Computed values

RbPrSe2 (space group R-3m) was studied in PBEsol, where its cell volume per atom equals 32 Å³/atom. Experiment gives RbPrSe2 (R-3m) a volume of 32.34 Å³/atom (153 K, diffraction).
Ti3V3MoNi (space group R-3) was studied in HSE06, where its cell volume per atom equals 14 Å³/atom.
Within CAM-B3LYP, Al7AsSb6 (space group I-4m2) (remark: doubtful: the k-mesh, or the interpolation on it, may be too coarse) is found to have a calculated electronic band gap of 6.0 eV.
AlAuB4 (space group P6/mmm) was studied in MS2, where its cell volume per atom equals 9 Å³/atom.
ScAgSe2 (space group P-3m1) (+1.5% biaxial strain in the (10-10) plane) was studied in HSE06, where its average electron effective mass equals 0.56 m_0.
Within r2SCAN, MnP-type PdGe (pressure: 2.5 GPa) is found to have a cell volume per atom of 16 Å³/atom. Experiment gives PdGe (Pnma) at ambient pressure a volume of 15.75 Å³/atom (diffraction).
CoNiAl4O8 (space group F-43m) was studied in LDA+U (remark: not the ground state), where its net magnetization equals 0.4 μB per atom.
Within r2SCAN, Ti2WAl2 (space group P4/mbm) is found to have a calculated electronic band gap of 0.0 eV.